{"compound": "Zr3TiRu4", "space_group": "Pmmm", "method": "r2SCAN", "Zr 4d partial density of states at the Fermi level per eV per Zr atom": 0.22, "Ti 3d partial density of states at the Fermi level per eV per Ti atom": 0.34, "Ru 4d partial density of states at the Fermi level per eV per Ru atom": 0.16}
{"compound": "C14H11NO4S", "space_group": "P-1", "method": "r²SCAN+rVV10", "average volume per atom [Å3/atom]": 10.1}
{"compound": "KNa2Tl3Cl6", "space_group": "C2/m", "method": "r²SCAN+rVV10", "m*_DOS (electrons) [m0]": 1.5, "300 K effective density of conduction-band states NC [cm⁻³]": 4.7e+19, "energy offset of the second conduction band from the first [eV]": 0.26, "hole effective mass [m0]": 1.4, "density of states effective mass of holes [m0]": 1.6, "effective density of states in the valence band at room temperature [cm⁻³]": 5e+19}
{"compound": "TaCo", "space_group": "P63/mmc", "method": "r2SCAN", "absorptive part of the interband relative permittivity at 3 eV": 21, "absorptive part of the interband relative permittivity at 5 eV": 13}
{"compound": "SrLaAu2", "space_group": "P4/mmm", "method": "r2SCAN", "average Bader volume of Sr [Å³]": 20.4, "average Bader volume of La [Å³]": 22.1, "average Bader volume of Au [Å³]": 33.8}
{"compound": "CoIn2SnO6", "space_group": "R3", "method": "r²SCAN+U", "energy above the convex hull [meV atom⁻¹]": 26, "density [g/cm3]": 6.93, "spin-orbit-corrected formation energy per atom [eV atom⁻¹]": -1.777}
{"compound": "Ce2CuMnS5", "space_group": "Cmc21", "method": "r2SCAN", "occupied Mn 3d band centre relative to EF [eV]": -3.11, "sulfur 3p occupation number per atom": 4.7, "occupied S 3p band centre relative to EF [eV]": -3.20}
{"compound": "Ba2Ag4InSn3", "space_group": "P-4m2", "method": "r2SCAN", "Ag–Sn nearest-neighbor distance [angstrom]": 2.78, "Ag–In nearest-neighbor distance [angstrom]": 2.86, "Ba–Sn nearest-neighbor distance [angstrom]": 3.67}
{"compound": "PuPoO4", "space_group": "I41/amd", "method": "r²SCAN+U", "magnetic moment per atom [μB per atom]": 0.67}
{"compound": "FrRbTl2Cl8", "space_group": "I-4", "method": "r²SCAN+rVV10", "mh (∥ ab) [m0]": 13, "hole mass parallel to the c-axis [m0]": 30}
{"compound": "AuBiAs2", "space_group": "C2/m", "method": "r2SCAN", "shortest As–As distance [angstrom]": 2.46, "Au–As nearest-neighbor distance [angstrom]": 2.59, "Bi–As nearest-neighbor distance [angstrom]": 3.00}
{"compound": "Zn2SiO4-V", "space_group": "Imma", "method": "r2SCAN", "average volume per atom [Å3/atom]": 9.9, "observed": "volume = 9.90 Å³/atom (diffraction)"}